## Fr$_2$AgBiCl$_6$ [Fm$\bar{3}$m, no. 225]
DFT-r2SCAN results
mean atomic volume: 32.0 Å³/atom

## zinc-blende cupric oxide, -1.2% uniaxial strain along [110]
DFT-HSE06 results
mean atomic volume: 11.2 Å³/atom
expt.: unstrained CuO (C2/c): volume 10.13 Å³/atom (diffraction)

## BaCu$_2$S$_2$ [I4$_1$/amd, no. 141], -2% biaxial strain in the (001) plane
DFT-PBEsol results
mean atomic volume: 23.3 Å³/atom
expt.: unstrained BaCu2S2 (Pnma): volume 19.51 Å³/atom (diffraction)

## AlSb (aluminum antimonide) [F$\bar{4}$3m, no. 216]
DFT-PBEsol results
mean atomic volume: 29.3 Å³/atom
expt.: volume 28.86 Å³/atom (diffraction)

## BeTe (beryllium telluride) [P4$_2$/mnm, no. 136], at 1 GPa
DFT-r2SCAN results
mean atomic volume: 23.4 Å³/atom

## HgZnCdSe$_3$ [Cc, no. 9]
BEEF-vdW results
mean atomic volume: 28.6 Å³/atom

## Zn$_2$YSi$_2$ [P4/mmm, no. 123]
SCAN results
mean atomic volume: 17.1 Å³/atom

## SnPdTe$_3$S [Cm, no. 8]
rev-vdW-DF2 results
mean atomic volume: 26.4 Å³/atom

## ZrCo$_2$P$_2$ [P$\bar{3}$m1, no. 164], at 3 GPa
DFT-HSE06 results
mean atomic volume: 13.4 Å³/atom

## LaFAt2 [R3m]
PET-MAD-S 1.6+D3(BJ) (machine-learned potential) results
mean atomic volume: 32.4 Å³/atom

## CsKAuP [P2$_1$/m, no. 11]
DFT-HSE06 results
mean atomic volume: 32.3 Å³/atom

## MgCdZr$_2$Zn$_2$ [Imma, no. 74]
r2SCAN+SOC results
mean atomic volume: 19.3 Å³/atom

## metacinnabar (mercury sulfide)
DFT (LDA) results
mean atomic volume: 24.8 Å³/atom
expt.: volume 25.05 Å³/atom (diffraction)

## PbTi$_2$SnO$_6$ [Amm2, no. 38]
DFT-r2SCAN results
mean atomic volume: 13.4 Å³/atom

## CoNi$_2$Ga$_3$ [P4/mmm, no. 123]
DFT (LDA) results
mean atomic volume: 11.4 Å³/atom

## InAlTe2 [Cc]
PET-OMAD-S (machine-learned potential) results
mean atomic volume: 29.7 Å³/atom